DFT results

| formula | space group | system | theory | atomic volume [A^3/atom] | experimental value |
|---|---|---|---|---|---|
| RbLiCuP | No. 11 | - | PBEsol | 23.4 | - |
| RhSn | No. 62 | +1.2% equibiaxial strain in (100) | PBEsol | 18.6 | unstrained RhSn (P213): volume 16.92 Å³/atom (diffraction) |
| Si9C7 | P3m1 | at 4 GPa | rev-vdW-DF2 | 11.2 | - |
| W2Mo2Se3Te5 | No. 156 | -4.5% equibiaxial strain in (0001) | r2SCAN+rVV10 | 22.2 | - |